Within PBEsol, ZrCuAl [P6_3/mmc] is found to have a calculated E_gap of 0.0 eV.
Eu2FeH6 [Fm-3m] (-1% biaxial strain in the (001) plane) was studied in HSE06, where its magnetic moment per atom equals 1.6 μB per atom.
Within r2SCAN+D3(BJ), PoCl [C2/m] (+2.25% biaxial strain in (001), no Poisson relaxation) is found to have a min. optical phonon freq. at Γ (imag. as negative) of 30.65 1/cm.
Cr2Ta2C3 [C2/m] was studied in SevenNet-l3i5 (machine-learned potential), where its min. optical phonon freq. at Γ (imag. as negative) equals 91.51 1/cm.
MgPt6Sn [P4/mmm] was studied in HSE06, where its min. optical phonon freq. at Γ (imag. as negative) equals 75.19 1/cm.
BeZnO2 [I-42d] was studied in PBEsol+D3(BJ), where its calculated E_gap equals 2.7 eV.
La3Ag [P4/mmm] (at the lattice parameters of La3Cu) was studied in PBEsol, where its ρλ perpendicular to the c-axis equals 8.948 10⁻¹⁶ Ω m² and its ρ_0λ along c equals 12.14 10⁻¹⁶ Ω m².
Mo2C [P-31m] was studied in TM, where its D(E) averaged from about 0.2 eV below to about 0.2 eV above E_F equals 0.662 states/eV per atom.
Within HSE06, ZnMoO4 [P2/c] (+3% uniaxial strain along [001], other dimensions held) is found to have a calculated smallest direct gap of 3.771 eV, a strain energy of 8.192 meV/atom and a longitudinal stress in uniaxial tension (+) or compression (−) of 7.733 GPa. Experimentally, unstrained ZnMoO4 (wolframite, P2/c) has a band gap of 3.22 eV.
Si2Se3 [R-3m] was studied in r2SCAN+rVV10, where its formation energy equals -0.2 eV atom⁻¹.
Within r²SCAN, W8Pd [I4/mmm] is found to have an incompressibility of 296 GPa.
Zr8AgAuIn2 [C2/m] (+1% biaxial strain in the (001) plane) was studied in r²SCAN, where its D(E) averaged from about 0.4 eV below to about 0.4 eV above E_F equals 0.896 states/eV per atom and its avg. in-plane stress (+ = tension) equals 0.901 GPa.
Ti3TeSe [Cmcm] was studied in HSE12, where its calculated E_gap equals 0.0 eV.
Within r2SCAN+rVV10, Ag2CoSnS4 [I-42m] (-1.6% biaxial strain parallel to (100)) is found to have a largest single-site spin moment (m_max) of 2.425 Bohr magnetons.
orthorhombic Cu2GeSe3 (-1% biaxial strain parallel to (010)) was studied in PBEsol, where its volume equals 21 Å³/atom. Experiment gives unstrained Cu2GeSe3 (Cc) a volume of 21.48 Å³/atom (293 K, diffraction).
Within r²SCAN, MgCdZn2TeSe3 [Cm] ([010]–[001] shear strain: +2.25%) is found to have a strain energy of 0.937 meV/atom and a shear stress τ of 0.502 GPa.
Within HSE06, chalcopyrite AgGaS2 [I-42d] (remark: doubtful: two programs disagree under PBEsol) is found to have a calculated E_gap of 2.2 eV. Experimentally, it has a band gap of 2.55 eV (chalcopyrite).
Within mBEEF, TaNi5 [Cmmm] is found to have a calculated E_gap of 0.0 eV.
Ti3IrGa5 [P-62m] (at the lattice parameters of Zr3IrGa5) was studied in PBEsol+DMFT, where its max. long-lived d moment (PM state) equals 0.226 Bohr magnetons, its highest instantaneous on-site magnetic moment of the d electrons equals 1.636 Bohr magnetons and its quasiparticle mass enhancement 1/Z equals 1.233.
Within PBEsol, MgHg2Zn2Se5 [Imm2] is found to have an incompressibility of 55 GPa.
InGa2Al3P6 [P3m1] was studied in PBEsol (remark: without LO-TO splitting), where its highest-frequency Γ mode without LO–TO splitting equals 458 1/cm.
Within MS0, La2NiZn [Amm2] (+1.5% biaxial strain in the (001) plane) is found to have a D(E) averaged from about 0.2 eV below to about 0.2 eV above E_F of 0.896 states/eV per atom and a Fermi velocity averaged over the Fermi surface of 2.502 10⁵ m/s.
Within HSE06+D3(BJ), Nb2PtS4Se2 [P3m1] is found to have an incompressibility of 57 GPa.
Ni7Ag [Fm-3m] was studied in r²SCAN, where its spin polarization around the Fermi energy equals -78.70 % and its largest single-site spin moment (m_max) equals 0.823 Bohr magnetons.